Computed values

[BLYP] CaZn2 (space group Imma): elastic stiffness coefficient c33 = 37.1 GPa, elastic stiffness coefficient c44 = 18.9 GPa, elastic stiffness coefficient c66 = 14.9 GPa
[vdW-DF3-opt2] elemental barium (Ba) (space group Im-3m): elastic stiffness coefficient c33 = 12.9 GPa, elastic stiffness coefficient c44 = 11.1 GPa, elastic stiffness coefficient c66 = 11.1 GPa; vs experiment: C44 10 GPa (bcc)
[r2SCAN] rutile tin(IV) oxide (space group P42/mnm): elastic stiffness coefficient c33 = 438 GPa, elastic stiffness coefficient c44 = 99.6 GPa, elastic stiffness coefficient c66 = 205 GPa; vs experiment: C33 449.6 GPa (single crystal), C44 103 GPa (single crystal, ultrasonic pulse superposition), C66 207.4 GPa (single crystal)
[SCAN] monticellite (calcium magnesium orthosilicate): elastic stiffness coefficient c33 = 228 GPa, elastic stiffness coefficient c44 = 66.1 GPa, elastic stiffness coefficient c66 = 55.9 GPa
[BLYP] spinel Sn3N4 (space group Fd-3m): elastic stiffness coefficient c33 = 215 GPa, elastic stiffness coefficient c44 = 117 GPa, elastic stiffness coefficient c66 = 117 GPa
[revPBE] gamma-trigermanium tetranitride: elastic stiffness coefficient c33 = 333 GPa, elastic stiffness coefficient c44 = 207 GPa, elastic stiffness coefficient c66 = 207 GPa
[optB86b-vdW] zinc-blende copper monochloride (space group F-43m): elastic stiffness coefficient c33 = 61.9 GPa, elastic stiffness coefficient c44 = 10.0 GPa, elastic stiffness coefficient c66 = 10.0 GPa; vs experiment: C44 15.35 GPa (sphalerite)
[r2SCAN+D3] zinc-blende indium monophosphide: elastic stiffness coefficient c33 = 100 GPa, elastic stiffness coefficient c44 = 46.3 GPa, elastic stiffness coefficient c66 = 46.3 GPa; vs experiment: C44 45.6 GPa (zincblende, 300 K)
[HSEsol] Li2GeO3 (space group Cmc21): elastic stiffness coefficient c33 = 138 GPa, elastic stiffness coefficient c44 = 57.9 GPa, elastic stiffness coefficient c66 = 38.2 GPa
[rev-vdW-DF2] α-SnSe (space group Pnma): elastic stiffness coefficient c33 = 37.9 GPa, elastic stiffness coefficient c44 = 36.8 GPa, elastic stiffness coefficient c66 = 14.4 GPa
[LAK] cubic BaF2 (space group Fm-3m): elastic stiffness coefficient c33 = 95.6 GPa, elastic stiffness coefficient c44 = 26.4 GPa, elastic stiffness coefficient c66 = 26.4 GPa; vs experiment: C44 25.3 GPa (frankdicksonite, single crystal, 298 K)
[vdW-DF3-opt2] NaLiHSiB3O8 (space group P21/c): elastic stiffness coefficient c33 = 129 GPa, elastic stiffness coefficient c44 = 35.1 GPa, elastic stiffness coefficient c66 = 30.4 GPa
[PBEsol] cubic lead difluoride: elastic stiffness coefficient c33 = 112 GPa, elastic stiffness coefficient c44 = 22.2 GPa, elastic stiffness coefficient c66 = 22.2 GPa; vs experiment: C44 24.54 GPa (cubic, single crystal, 300 K)
[AM05] spinel cadmium selenochromite (space group Fd-3m): elastic stiffness coefficient c33 = 95.7 GPa, elastic stiffness coefficient c44 = 33.5 GPa, elastic stiffness coefficient c66 = 33.5 GPa
[r2SCAN+D3] C15 ZrMo2 (space group Fd-3m): elastic stiffness coefficient c33 = 273 GPa, elastic stiffness coefficient c44 = 68.5 GPa, elastic stiffness coefficient c66 = 68.5 GPa
[PBEsol] thallous chloride (TlCl) (space group Pm-3m): elastic stiffness coefficient c33 = 47.7 GPa, elastic stiffness coefficient c44 = 10.7 GPa, elastic stiffness coefficient c66 = 10.7 GPa; vs experiment: C44 7.6 GPa (single crystal)
[revPBE] gamma-Ni31Si12: elastic stiffness coefficient c33 = 279 GPa, elastic stiffness coefficient c44 = 58.1 GPa, elastic stiffness coefficient c66 = 66.0 GPa
[HSEsol] CeRu2Si2 (space group I4/mmm): elastic stiffness coefficient c33 = 192 GPa, elastic stiffness coefficient c44 = 82.5 GPa, elastic stiffness coefficient c66 = 136 GPa; vs experiment: C33 121.5 GPa (tetragonal ThCr2Si2-type, 300 K, elastic constants reported in earlier work)
[RPBE] NaSi3BO8 (space group P-1): elastic stiffness coefficient c33 = 100 GPa, elastic stiffness coefficient c44 = 54.5 GPa, elastic stiffness coefficient c66 = 33.1 GPa
[BLYP] α-caesium lead chloride: elastic stiffness coefficient c33 = 41.7 GPa, elastic stiffness coefficient c44 = 5.2 GPa, elastic stiffness coefficient c66 = 5.2 GPa; vs experiment: C44 5.04 GPa (by ultrasound)
[B3LYP] zinc-blende CdTe (space group F-43m): elastic stiffness coefficient c33 = 46.6 GPa, elastic stiffness coefficient c44 = 20.3 GPa, elastic stiffness coefficient c66 = 20.3 GPa; vs experiment: C44 20.95 GPa (zincblende, 77 K)
[BEEF-vdW] otavite (CdCO3) (space group R-3c): elastic stiffness coefficient c33 = 90.3 GPa, elastic stiffness coefficient c44 = 29.1 GPa, elastic stiffness coefficient c66 = 40.7 GPa
[MS2] C15 NbCr2: elastic stiffness coefficient c33 = 275 GPa, elastic stiffness coefficient c44 = 63.3 GPa, elastic stiffness coefficient c66 = 63.3 GPa
[revPBE+D3] PrRu4P12 (space group Im-3): elastic stiffness coefficient c33 = 331 GPa, elastic stiffness coefficient c44 = 109 GPa, elastic stiffness coefficient c66 = 109 GPa
[vdW-DF3-opt2] karrooite (magnesium dititanate): elastic stiffness coefficient c33 = 253 GPa, elastic stiffness coefficient c44 = 77.6 GPa, elastic stiffness coefficient c66 = 51.5 GPa
[vdW-DF-cx] rock-salt YS (space group Fm-3m): elastic stiffness coefficient c33 = 261 GPa, elastic stiffness coefficient c44 = 22.9 GPa, elastic stiffness coefficient c66 = 22.9 GPa; vs experiment: C44 30 GPa
[OFR2] Ta2AlC MAX phase (space group P63/mmc): elastic stiffness coefficient c33 = 344 GPa, elastic stiffness coefficient c44 = 159 GPa, elastic stiffness coefficient c66 = 110 GPa
[B3LYP] cubic dimagnesium germanide: elastic stiffness coefficient c33 = 117 GPa, elastic stiffness coefficient c44 = 45.0 GPa, elastic stiffness coefficient c66 = 45.0 GPa; vs experiment: C44 46.5 GPa (sound velocities)
[HSEsol] K2Zn(CN)4 (space group Fd-3m): elastic stiffness coefficient c33 = 26.9 GPa, elastic stiffness coefficient c44 = 3.8 GPa, elastic stiffness coefficient c66 = 3.8 GPa
[BEEF-vdW] A15 trivanadium silicide (space group Pm-3n): elastic stiffness coefficient c33 = 250 GPa, elastic stiffness coefficient c44 = 67.8 GPa, elastic stiffness coefficient c66 = 67.8 GPa; vs experiment: C44 77.1 GPa (A15, single crystal, 77 K)
[revPBE+D3] rock-salt caesium hydride (space group Fm-3m): elastic stiffness coefficient c33 = 22.0 GPa, elastic stiffness coefficient c44 = 5.7 GPa, elastic stiffness coefficient c66 = 5.7 GPa
[revPBE+D3] chalcopyrite cadmium germanium diarsenide: elastic stiffness coefficient c33 = 76.1 GPa, elastic stiffness coefficient c44 = 37.8 GPa, elastic stiffness coefficient c66 = 35.5 GPa; vs experiment: C33 83.4 GPa (chalcopyrite, single crystal, 290 K, ultrasonic wave velocity), C44 42.1 GPa (tetragonal, single crystal, 298 K), C66 42.3 GPa (single crystal)